Simulation summary

We ran AM05 on GeSi2Ti2 in #71 (lattice parameters set to Ti2PtSi2 values) and found that its calculated energy band gap is 0.0 eV.
We ran evGW0@r²SCAN on As2B3Sb in #156 (biaxially strained by -1.5% in the (10-10) plane) and found that its calculated energy band gap is 1.2 eV.
We ran PBEsol on Sr2AuO2Br in R-3m and found that its calculated energy band gap is 2.5 eV.
We ran HSE06 on Cu3Au-type Ni3Sn (uniaxial strain ε = -0.8% along [001]) and found that its calculated energy band gap is 0.0 eV. Experimentally, unstrained Ni3Sn (P63/mmc) has a band gap of 0 eV (metallic, no gap).
We ran DD-r²SCANH on barium tin oxide (BaSnO3) in #148 and found that its calculated energy band gap is 5.7 eV. In the lab, BaSnO3 (perovskite, Pm-3m) shows a band gap of 3.1 eV.
When BaSrLuBiO6 in F-43m is calculated with HSE06, the calculated energy band gap is 3.7 eV.
When Al5BN4P2 in #156 is calculated with r2SCAN, the calculated energy band gap is 0.0 eV.
When F6SiSr in #225 is calculated with LDA, the calculated energy band gap is 7.1 eV.
When AgInSn2 in Pmm2 is calculated with PBEsol, the calculated energy band gap is 0.0 eV.
When lutetium tantalum selenide (LuTaSe4) in #13 is calculated with HSE06, the calculated energy band gap is 1.2 eV.
We ran r2SCAN on Al2As3Ga2Sb in #5 (biaxially strained by -2% in the (001) plane) and found that its calculated energy band gap is 1.2 eV.
When intermetallic Ca2Ni2Ga in #12 is calculated with HSE06, the calculated energy band gap is 0.0 eV.